{"formula": "Bi1 Br1 Ca2", "sg": "C2/c", "xc": "r2SCAN", "V/N [Å³/atom]": 32.8}
{"formula": "C6 Ta7 Tl2", "sg": "P-3m1", "xc": "r2SCAN", "V/N [Å³/atom]": 13.3}
{"formula": "Al8 La7 O24 Sr1", "sg": "Pm-3m", "xc": "r2SCAN", "mass per unit volume [g/cc]": 6.34, "energy above the convex hull of competing phases [meV/atom]": 10, "cohesive energy per atom [eV atom⁻¹]": 6.68, "electronic DOS g(E_F) [per eV per atom]": 0.31}
{"formula": "YbAl3", "sg": "Pm-3m", "experimental value": "shear modulus = 73.6 GPa (polycrystal, 295 K, resonant ultrasound spectroscopy), Young's modulus = 174 GPa (polycrystal, PECS sintered, resonant ultrasound spectroscopy)", "xc": "PBEsol", "modulus of elasticity in shear [GPa]": 68, "modulus of elasticity in tension [GPa]": 156}